First-principles data

crystal & space group & case & functional & remark & result & observed \\
\hline
Mn$_{3}$CdLi$_{2}$O$_{8}$ & R$\bar{3}$m & - & PBE & - & B$_{0}$ 88 GPa & - \\
Ge$_{4}$SSe$_{3}$ & Pm & (001) plane strained biaxially by -0.8% & rev-vdW-DF2 & doubtful: the k-points may have missed a band edge, or a crossing of bands & conduction-band effective mass 0.23 m₀ & - \\
Ga$_{3}$In$_{2}$N$_{5}$ & R3m & - & HSE06+D4 & - & calculated band gap E$_{g}$ 1.25 eV & Ga3In2N5 (alloy, P63mc): band gap 2.05 eV (film, optical transmission) \\
TaNbO4 & Cmmm & - & PBEsol & - & unit-cell parameter a 6.972 Å; cell parameter along the b axis 6.977 Å; unit-cell edge length c 2.875 Å; mass per unit volume 8.024 g/cm³; average nearest-neighbour interatomic distance 2.011 Å; shortest O–neighbor distance in the first coordination shell 2.000 Å & - \\
CdZnSeTe & P3m1 & - & PBEsol & doubtful: the gap is so narrow that the bands may be crossed or inverted & calculated minimum vertical band gap 0.114 eV & - \\
Al$_{2}$Mo$_{4}$CN & P$\bar{3}$m1 & - & PBEsol & - & E$_{f}$ -0.25 eV per atom & - \\
Rh5PtB6 & R32 & - & MACE-MPA-0 (machine-learned potential) & - & E$_{f}$ -0.37 eV per atom & - \\
BiInCs$_{2}$BrCl$_{5}$ & I4mm & -2.25% [001] uniaxial strain & PBE & - & unit-cell parameter a 8.136 Å; unit-cell edge length c 11.56 Å; mass per unit volume 3.675 g/cm³; average nearest-neighbour interatomic distance 2.982 Å; shortest Bi–neighbor distance in the first coordination shell 2.723 Å; longest Bi–neighbour distance in the first coordination sphere 2.863 Å & - \\
Pb3SeTe2 & P-6m2 & - & LDA & - & calculated band gap E$_{g}$ 0.52 eV & - \\
CoZrAs & P4$_{2}$/mmc & - & RPBE & - & near-Fermi-level density of states (DOS, window half-width ≈ 0.4 eV) 0.738 states/eV per atom; ΔE vs. F$\bar{4}$3m order 429.3 meV per atom & - \\
BaNi2Ga2O7 & C2/c & - & PBE+U & - & unit-cell parameter a 13.80 Å; cell parameter along the b axis 9.463 Å; unit-cell edge length c 5.832 Å; lattice angle β of the conventional cell 104.8 degrees & - \\
Al$_{3}$ScO$_{6}$ & Cm & (100) plane strained biaxially by +0.5% & PBE & - & unit-cell parameter a 10.89 Å; cell parameter along the b axis 2.974 Å; unit-cell edge length c 6.417 Å; mass per unit volume 3.688 g/cm³; average nearest-neighbour interatomic distance 1.879 Å; shortest Al–neighbor distance in the first coordination shell 1.769 Å & - \\
magnesia (MgO) & - & (001) plane strained biaxially by +1% & PBE & - & minimum optical phonon frequency ω$_{min}$ at the Γ point (imaginary modes negative) 335.1 cm^-1; mean clamped-ion dielectric constant 3.257; direction-averaged n(0) 1.805; optical birefringence (extraordinary minus ordinary) -0.011 & unstrained MgO (Fm-3m): electronic permittivity 2.95 (square of refractive index), refractive index 1.7 (at 2200 nm, 298 K) \\
Sr$_{2}$OBr$_{2}$ & Cmmm & - & r2SCAN & - & volume per atom 26.7 Å^3/atom & - \\
Sn$_{4}$Au$_{2}$NiCo & P2/m & (100) plane strained biaxially by +3% & r2SCAN & - & volume per atom 20.2 Å^3/atom & - \\
ZnCdS$_{2}$ & P$\bar{4}$m2 & fixed CdZnSe$_{2}$ cell & PBE & doubtful & mean clamped-ion dielectric constant 6.574; direction-averaged n(0) 2.564 & - \\
Pd$_{2}$GeSi & Pmn2$_{1}$ & (100) plane strained biaxially by +1% & PET-OMat-S (machine-learned potential) & - & volume per atom 15.9 Å^3/atom & - \\
Ti$_{2}$PN & P4/mmm & external pressure of 9 GPa & PBE & - & volume per atom 12.1 Å^3/atom & - \\
Ni$_{5}$PdFeMn & P4/mmm & ε$_{biax}$ = +1.6% in the (100) plane, all other strains zero & PBEsol & - & calculated band gap E$_{g}$ 0.00 eV & - \\
B2 rhodium aluminide & - & - & MS2 & - & θ$_{D}$ from the mean sound velocity 506.3 K & - \\
TlIn2P3 & I-4m2 & - & HSE03 & - & calculated minimum vertical band gap 0.365 eV & - \\
ZrTiO4 & Pmc21 & - & PBEsol & - & unit-cell parameter a 3.853 Å; cell parameter along the b axis 9.360 Å; unit-cell edge length c 6.124 Å; mass per unit volume 3.054 g/cm³; average nearest-neighbour interatomic distance 1.894 Å & ZrTiO4 (orthorhombic, Pbcn): density 5.15 g/cm³ (theoretical density from unit cell) \\
CoRhRu$_{2}$ & P2/m & [100]–[010] shear strain: +3.38% & MACE-MPA-0 (machine-learned potential) & - & strain energy E$_{s}$ 7.835 meV per atom; shearing stress (τ) 5.507 GPa & - \\
aluminum (Al) & - & - & EAM (force field) & - & isotropic shear modulus μ (Hill approximation) 32.23 GPa; Hill-averaged Young's modulus 85.37 GPa; energy with respect to the hexagonal close-packed structure -19.01 meV per atom; Voigt-Reuss-Hill Poisson ratio ν$_{VRH}$ 0.325; v$_{L}$ (polycrystal) 6.736 km/s; polycrystalline transverse sound velocity 3.433 km/s & shear modulus 26.1 GPa (fcc, polycrystal), Young's modulus 70.3 GPa (99% purity), Poisson's ratio 0.33 (>99.5% pure), longitudinal speed of sound 6.35 km/s (commercial-purity 2S-O), transverse speed of sound 3.04 km/s (298 K) \\
manganese metal (Mn) & Im$\bar{3}$m & - & PBEsol & - & volume per atom 10.5 Å^3/atom & Mn (I-43m): volume 12.21 Å³/atom (298 K, diffraction) \\
cobalt iodide (CoI$_{2}$) & P$\bar{3}$m1 & external pressure of 2 GPa & LDA & - & near-Fermi-level density of states (DOS, window half-width ≈ 0.2 eV) 0.784 states/eV per atom; mean Fermi speed 2.718 10⁵ m/s; spin polarisation near the Fermi level 84.70 %; maximum local spin moment 0.843 μB & - \\
FeAuOTe & Cmme & (001) plane strained biaxially by -0.75% & PBE & - & unit-cell parameter a 5.540 Å; cell parameter along the b axis 5.627 Å; unit-cell edge length c 9.810 Å; mass per unit volume 8.610 g/cm³; average nearest-neighbour interatomic distance 2.420 Å; shortest Te–neighbor distance in the first coordination shell 2.884 Å & - \\
AlGa$_{6}$P$_{2}$As$_{5}$ & R3m & -2% [0001] uniaxial strain & r2SCAN & - & calculated minimum vertical band gap 1.201 eV & - \\
MgZnNI & R3m & - & r2SCAN & - & volume per atom 17.1 Å^3/atom & - \\
LiH$_{2}$N & Fddd & - & HSE06@PBE & - & calculated minimum vertical band gap 4.962 eV & - \\
Mg3Zr2O7 & I4/mmm & - & MACE-MPA-0 (machine-learned potential) & - & E$_{f}$ -2.61 eV per atom & - \\
high quartz (silicon dioxide) & - & (0001) plane strained biaxially by +0.8% & non-SCC DFTB (tight binding) & - & strain energy E$_{s}$ 0.714 meV per atom; average in-plane stress (σ$_{xx}$ + σ$_{yy}$)/2 (tensile > 0) 1.102 GPa & - \\